DFT results

At the PBEsol level, AuZr4 (No. 139) shows a near-Fermi-level density of states (DOS, window half-width ≈ 0.2 eV) of 0.841 states/eV per atom, a Voigt–Reuss–Hill shear modulus of 41.92 GPa, a Hill Young's modulus E_H of 112.0 GPa, an elastic constant C11 of 175.9 GPa, an elastic constant C12 of 61.32 GPa and an elastic constant C13 of 101.7 GPa. At the HSE06 level, Al2GaIn3N6 (No. 156) (under biaxial strain of -2.4% in the (0001) plane) shows a (0001) out-of-plane strain of 1.385 %. At the r2SCAN level, InAu5Ge (No. 123) shows a calculated energy band gap of 0.00 eV. According to PBEsol, Ga2Ni2Si (No. 164) has a ΔE_f of -0.46 eV/atom. At the PBEsol level, PtGeSe (No. 29) shows an average volume per atom of 18.2 A^3/atom. In the lab, it shows a volume of 18.24 Å³/atom (diffraction). At the PBEsol level, ScYSi2 (No. 38) shows a ΔE_f of -0.89 eV/atom. According to PET-OMAD-S (machine-learned potential), L12 ZrRh3 (Pm-3m) (remark: without LO-TO splitting) has a highest Γ-point phonon frequency of 217 1/cm. At the PBEsol level, ZrCaGeO5 (No. 15) ((001)-plane biaxial strain: +1.6%, cell clamped out of plane) shows a strain energy per atom of 5.336 meV per atom and an avg. in-plane stress (+ = tension) of 3.872 GPa.